First-principles data

formula  space group  case  theory  remark  result  lab value
Ca3SnH2  Cmcm  -  GGA-PBEsol  -  volume per atom 21 Å³/atom  volume 21.93 Å³/atom (296 K, diffraction)
ZrO2 (zirconium(IV) oxide)  -  (001) film, approximately 8 Å thick  r²SCAN  -  E_vac − E_VBM 5.4 eV  -
SrSnS3  Pnma  In substituting for Sn, 25% In  AM05  doubtful  total spin moment per cell 0.465 μ_B; maximum site-projected spin moment 0.170 μ_B  -
4H-carborundum  P63mc  Al atom occupying a Si lattice site (site 2 of 2), sublattice concentration 1/16  GFN1-xTB (tight binding)  -  computed width of the largest electronic gap close to E_F 2.202 eV; computed gap between the highest occupied and lowest unoccupied levels 0.000 eV  undoped SiC (4H, P63mc): band gap 3.2 eV (indirect)
C (carbon)  Fmmm  sheet, 1 monolayer  GGA-PBEsol  doubtful  work function 4.4 eV  C (bilayer graphene, P63/mmc): work function 4.37 eV (few layers, film, 2 layers, 300 K, scanning Kelvin probe microscopy with gold-calibrated tip)
W2MoGe2Si4  Imm2  (010) surface, 19.6 Å film  GGA-PBE  -  work function 4.8 eV  -
Co (cobalt metal)  Fm-3m  (1 1 0) facet, d_slab = 10.0 Å  GGA-PBE  -  surface energy σ 2.5 J/m^2  Co (Fm-3m): mean surface energy 1.95 J/m² (solid at melting point)
BiSb3Te6  Cm  sheet, 2 layers  PBE+D4  -  computed VBM–CBM gap 0.4 eV  bulk BiSb3Te6 (alloy, R-3m): band gap 0.17 eV (FTIR absorption edge)
Nb3CN2  P-6m2  P atom occupying a C lattice site, sublattice concentration 1/4  r²SCAN  doubtful: the average over energy may be far from the value at the Fermi level itself, and can even change the other way  DOS near E_F (about ±0.4 eV) 0.359 states/eV per atom  -
NbAl  P-6m2  (11-20) surface, 8.8 Å film  GGA-PBE  -  ⟨d_NN⟩ 2.775 Å; separation of the film's two opposite outermost atomic planes 7.020 Å; shortest interatomic distance 2.730 Å  -
Y2HfO5  Cmcm  (001) surface, 16.3 Å film  HSE06@PBE  -  computed minimum direct band gap 4.689 eV  -
AlIn2N3  Imm2  -  GGA-PBEsol  -  computed VBM–CBM gap 0.5 eV  -
Al4Ag3  C2/m  -  EAM (force field)  doubtful: it relaxed to a cell whose proportions differ from the given one's by over 8%  volume per atom 17 Å³/atom  -
Li2MgZrO4  I-4m2  -  r²SCAN  -  volume per atom 10 Å³/atom  -
NbVCN  R3m  -  GGA-PBE  -  lattice parameter a 3.060 Å; c 14.90 Å  -
InGaN2  P3m1  -  PET-OMAD-S+D3(BJ) (machine-learned potential)  -  volume per atom 13 Å³/atom  -
α-gallium sesquioxide (0001) surface  R-3c  d_slab = 9.0 Å  PBE+D3  -  electron affinity χ 3.9 eV  Ga2O3 (β): electron affinity 4 eV (bulk)
GeSiN2O  Cm  neutral vacancy on the Ge sublattice, (001) biaxial strain ε = -1.5% (indexed on the ordered crystal's axes), 35 atoms per cell  GGA-PBE  -  average outward breathing displacement of the defect's nearest neighbours 0.124 Å; largest displacement magnitude among host-lattice atoms 0.442 Å  -
MoNb (1 0 0) surface  P2/m  d_slab = 6.5 Å  GGA-PBE  -  work function 3.7 eV  -
CuCo2 (10-10) surface  P-3m1  d_slab = 4.3 Å  GGA-PBEsol  -  surface energy σ 2.6 J/m^2  -
ordered Si0.5Ge2.5N4  R-3m  -  GGA-PBE  -  static dielectric constant κ 15  -
Fe2CoNi  P4/mmm  -  PET-OMat-S (machine-learned potential)  -  formation energy from the elements 0.0 eV per atom  -
ordered Hf0.5Ti0.5O2 (0 0 1) surface  P2/c  d_slab = 10.1 Å  r²SCAN  -  E_vac − E_VBM 6.3 eV  -
Zn5S2Se2Te  Imm2  -  MACE-MPA-0 (machine-learned potential)  -  formation energy from the elements -0.7 eV per atom  -
rock-salt ZrN  Fm-3m  (110) surface, 4.8 Å film  AM05  doubtful: it includes the strain energy of another functional's geometry  surface energy σ 3.0 J/m^2  -
SnGeSc2Sb2S8  C222  -  GGA-PBE  doubtful: the gap is so narrow that the bands may be inverted  directionally averaged hole effective mass (harmonic mean) 0.097 m_e  -
ordered Ga0.8Al0.2As  I-4  neutral vacancy on the As sublattice (next to 1 Al and 3 Ga), vs. pure elements, 30 atoms/cell  WC  doubtful: it includes the strain energy of another functional's geometry  defect formation energy 3.6 eV  -
epsilon-dititanium nitride (1 0 0) surface  P42/mnm  d_slab = 9.8 Å  GGA-PBEsol  -  ⟨d_NN⟩ 2.035 Å; separation of the film's two opposite outermost atomic planes 8.790 Å; shortest interatomic distance 1.966 Å  -
Sc4MgZnS8  F-43m  -  PET-OMAD-S (machine-learned potential)  -  VRH shear modulus G 29.96 GPa; aggregate Young's modulus Y (VRH) 79.38 GPa; Γ-point frequency of the computational cell's topmost phonon branch 366.6 cm^-1; energy of mixing ΔE_mix (reference states: Sc2ZnS4 and Sc2MgS4, both in space group Fd-3m) 2.197 meV/atom  -
AgCuBr2  P-4m2  -  GGA-PBEsol  doubtful: the cell and its end members may not have kept one structure  energy of mixing ΔE_mix (reference states: AgBr and CuBr, both in space group F-43m) 5.466 meV/atom  -
AlIn2Sb3  I-4m2  neutral vacancy on the In sublattice, 30-atom simulation cell  GGA-PBEsol  -  average outward breathing displacement of the defect's nearest neighbours -0.499 Å; largest displacement magnitude among host-lattice atoms 0.565 Å  -
InGaZnO4 (indium gallium zinc oxide)  R3m  (11-20) facet, d_slab = 5.0 Å  GGA-PBE  -  electron affinity χ 4.7 eV  -